DFT results

AlBNSb in P-6m2 by PET-MAD-S 1.6+D3(BJ) (machine-learned potential) => shear modulus (Hill average) 28.26 GPa, Young's modulus (Hill average) 74.20 GPa, elastic constant C11 333.2 GPa, elastic constant C12 147.3 GPa, elastic constant C13 4.76 GPa, elastic constant C33 22.05 GPa
cubic KCdF3 in Pm-3m by WC => shear modulus (Hill average) 21.91 GPa, Young's modulus (Hill average) 58.76 GPa, elastic constant C11 119.3 GPa, elastic constant C12 32.59 GPa, elastic constant C44 13.36 GPa
Mn3Co2NiGe6 in Cmmm by PET-OMat-S (machine-learned potential) => shear modulus (Hill average) 82.04 GPa, Young's modulus (Hill average) 207.2 GPa, Poisson's ratio (Hill average) 0.263, longitudinal speed of sound in a polycrystal 5.869 km/s, transverse speed of sound in a polycrystal 3.328 km/s, elastic Debye temperature 451.6 K
zinc-blende MgSe in F-43m by RPBE => shear modulus (Hill average) 19.09 GPa, Young's modulus (Hill average) 50.33 GPa, elastic constant C44 26.58 GPa
ordered Sn0.875Si0.125 in P3m1 by PET-OMAD-S (machine-learned potential) => shear modulus (Hill average) 18.94 GPa, Young's modulus (Hill average) 49.56 GPa, elastic constant C11 69.09 GPa, elastic constant C12 31.48 GPa, elastic constant C13 27.04 GPa, elastic constant C33 79.27 GPa
MoAlN2 in P3m1 by PET-OMAD-S (machine-learned potential) => shear modulus (Hill average) 43.00 GPa, Young's modulus (Hill average) 121.6 GPa, elastic constant C11 321.0 GPa, elastic constant C12 208.7 GPa, elastic constant C13 142.6 GPa, elastic constant C33 492.2 GPa
ordered Ga0.75In0.25N in Pm-3m by PET-MAD-S 1.6 (machine-learned potential) => shear modulus (Hill average) 133.6 GPa, Young's modulus (Hill average) 336.8 GPa, elastic constant C11 344.1 GPa, elastic constant C12 180.2 GPa, elastic constant C44 185.3 GPa
cubic CsPbBr3 in Pm-3m by RPBE => shear modulus (Hill average) 7.34 GPa, Young's modulus (Hill average) 19.02 GPa, elastic constant C11 33.96 GPa, elastic constant C12 6.36 GPa, elastic constant C44 4.67 GPa [measured: C44 = 2.45 GPa (at 420 K, by inelastic neutron scattering, on a single crystal); CsPbBr3 (Pnma): Young's modulus = 15.8 GPa]
Ba2PbSnO6 in Fm-3m by MACE-MPA-0 (machine-learned potential) => shear modulus (Hill average) 67.35 GPa, Young's modulus (Hill average) 170.2 GPa, elastic constant C11 224.7 GPa, elastic constant C12 67.60 GPa, elastic constant C44 60.76 GPa, Poisson's ratio (Hill average) 0.264
Sc2YN3 in Immm by GGA-PBE => shear modulus (Hill average) 136.5 GPa, Young's modulus (Hill average) 327.3 GPa
Ba2TiNbO6 in Fm-3m by SevenNet-l3i5 (machine-learned potential) => shear modulus (Hill average) 80.71 GPa, Young's modulus (Hill average) 206.0 GPa, elastic constant C11 259.9 GPa, elastic constant C12 100.2 GPa, elastic constant C44 81.26 GPa, Poisson's ratio (Hill average) 0.276
ordered Sc0.5Ga0.25Al0.25N in I4/mmm by PET-MAD-S 1.6 (machine-learned potential) => shear modulus (Hill average) 161.2 GPa, Young's modulus (Hill average) 385.5 GPa, highest zone-centre vibration of the computed cell 802.4 cm⁻¹, energy relative to the P4/mmm order -36.70 meV/atom, Poisson's ratio (Hill average) 0.196, longitudinal speed of sound in a polycrystal 9.281 km/s
Fe3Pd5 in Pm by MACE-MPA-0 (machine-learned potential) => shear modulus (Hill average) 54.87 GPa, Young's modulus (Hill average) 146.9 GPa, Poisson's ratio (Hill average) 0.339, longitudinal speed of sound in a polycrystal 4.737 km/s, transverse speed of sound in a polycrystal 2.337 km/s, elastic Debye temperature 320.7 K
MgHfO3 in Cmce by SevenNet-0 (machine-learned potential) => shear modulus (Hill average) 64.15 GPa, Young's modulus (Hill average) 163.0 GPa, Poisson's ratio (Hill average) 0.270, longitudinal speed of sound in a polycrystal 5.497 km/s, transverse speed of sound in a polycrystal 3.084 km/s, elastic Debye temperature 442.1 K
FeZn3Ni3Ge in P4mm by MACE-MPA-0 (machine-learned potential) => shear modulus (Hill average) 42.15 GPa, Young's modulus (Hill average) 113.4 GPa, elastic constant C11 158.6 GPa, elastic constant C12 115.4 GPa, elastic constant C13 101.2 GPa, elastic constant C33 152.2 GPa
PbSi5Ge6 in P3m1 by PET-OMat-S (machine-learned potential) => shear modulus (Hill average) 33.40 GPa, Young's modulus (Hill average) 84.90 GPa, elastic constant C11 112.8 GPa, elastic constant C12 28.86 GPa, elastic constant C13 43.92 GPa, elastic constant C33 97.57 GPa
Ga4AlP5 in I-4m2 by GFN1-xTB (tight binding) => shear modulus (Hill average) 38.94 GPa, Young's modulus (Hill average) 98.29 GPa, elastic constant C11 127.9 GPa, elastic constant C12 28.09 GPa, elastic constant C13 50.89 GPa, elastic constant C33 103.6 GPa
CaHgAsI in Pmm2 by GGA-PBEsol => shear modulus (Hill average) 4.35 GPa, Young's modulus (Hill average) 12.13 GPa
YGa2N3 in Cm by PET-MAD-S 1.6 (machine-learned potential) => shear modulus (Hill average) 53.25 GPa, Young's modulus (Hill average) 142.0 GPa, Poisson's ratio (Hill average) 0.333, longitudinal speed of sound in a polycrystal 6.197 km/s, transverse speed of sound in a polycrystal 3.100 km/s, elastic Debye temperature 434.8 K
ordered GaP0.5As0.5 in P3m1 by PET-OMat-S+D3(BJ) (machine-learned potential) => shear modulus (Hill average) 43.02 GPa, Young's modulus (Hill average) 107.8 GPa, elastic constant C11 137.2 GPa, elastic constant C12 51.82 GPa, elastic constant C13 29.34 GPa, elastic constant C33 160.3 GPa
YScFe2O6 in P-3m1 by MACE-MPA-0 (machine-learned potential) => shear modulus (Hill average) 61.33 GPa, Young's modulus (Hill average) 161.6 GPa, elastic constant C11 222.2 GPa, elastic constant C12 120.1 GPa, elastic constant C13 115.2 GPa, elastic constant C33 186.5 GPa
Zr3Si3N8 in R3 by MACE-MPA-0 (machine-learned potential) => shear modulus (Hill average) 65.48 GPa, Young's modulus (Hill average) 167.8 GPa, elastic constant C11 216.1 GPa, elastic constant C12 79.85 GPa, elastic constant C13 75.99 GPa, elastic constant C33 260.5 GPa
CaZnPI in R3m by PET-MAD-S 1.6 (machine-learned potential) => shear modulus (Hill average) 12.01 GPa, Young's modulus (Hill average) 31.44 GPa, elastic constant C11 100.7 GPa, elastic constant C12 22.07 GPa, elastic constant C13 5.18 GPa, elastic constant C33 29.41 GPa
MgNb2O6 in P2_12_12 by SevenNet-0+D3(BJ) (machine-learned potential) => shear modulus (Hill average) 52.08 GPa, Young's modulus (Hill average) 138.8 GPa, energy relative to the Pbcn order 34.66 meV/atom, Poisson's ratio (Hill average) 0.332, longitudinal speed of sound in a polycrystal 6.510 km/s, transverse speed of sound in a polycrystal 3.264 km/s
Rh3Cu in Pmmm by PET-OMat-S (machine-learned potential) => shear modulus (Hill average) 98.81 GPa, Young's modulus (Hill average) 257.3 GPa, Poisson's ratio (Hill average) 0.302, longitudinal speed of sound in a polycrystal 5.530 km/s, transverse speed of sound in a polycrystal 2.946 km/s, elastic Debye temperature 410.8 K
cubic SrTiO3 by PET-MAD-S 1.6 (machine-learned potential) => shear modulus (Hill average) 114.8 GPa, Young's modulus (Hill average) 282.7 GPa, elastic constant C11 330.9 GPa, elastic constant C12 97.97 GPa, elastic constant C44 113.7 GPa, Poisson's ratio (Hill average) 0.232 [measured: shear modulus = 115 GPa, Young's modulus = 285 GPa, C11 = 315 GPa (cubic perovskite, single crystal, 300 K, resonant ultrasound spectroscopy), C12 = 102.5 GPa (single crystal, 293 K, ultrasonic), C44 = 121.5 GPa (cubic, single crystal, 298 K, adiabatic), Poisson's ratio = 0.23]
B1 LaN by GGA-PBEsol => shear modulus (Hill average) 69.24 GPa, Young's modulus (Hill average) 176.2 GPa, elastic constant C11 219.9 GPa, elastic constant C12 84.01 GPa, elastic constant C44 70.10 GPa, Poisson's ratio (Hill average) 0.273
Sn2SbI in P-6m2 by DFT-LDA (remark: doubtful: differences from other cells or methods may come from unequal k-meshes, smearings or other settings) => shear modulus (Hill average) 17.78 GPa, Young's modulus (Hill average) 46.31 GPa, elastic constant C11 51.08 GPa, elastic constant C12 25.54 GPa, elastic constant C13 33.27 GPa, elastic constant C33 76.81 GPa
RhCoIr2 in C2/m by SevenNet-l3i5 (machine-learned potential) (remark: not the ground state) => shear modulus (Hill average) 109.5 GPa, Young's modulus (Hill average) 291.9 GPa, Poisson's ratio (Hill average) 0.333, longitudinal speed of sound in a polycrystal 5.135 km/s, transverse speed of sound in a polycrystal 2.571 km/s, elastic Debye temperature 358.9 K
Hf2NbCN2 in Immm by PET-MAD-S 1.6 (machine-learned potential) => shear modulus (Hill average) 140.2 GPa, Young's modulus (Hill average) 347.9 GPa
HfSF2 in P4/mmm by AM05 => shear modulus (Hill average) 49.37 GPa, Young's modulus (Hill average) 127.9 GPa, elastic constant C11 259.0 GPa, elastic constant C12 11.35 GPa, elastic constant C13 13.67 GPa
α-CsPbI3 by AM05 => shear modulus (Hill average) 7.02 GPa, Young's modulus (Hill average) 18.32 GPa, elastic constant C11 37.76 GPa, elastic constant C12 4.49 GPa, elastic constant C44 3.59 GPa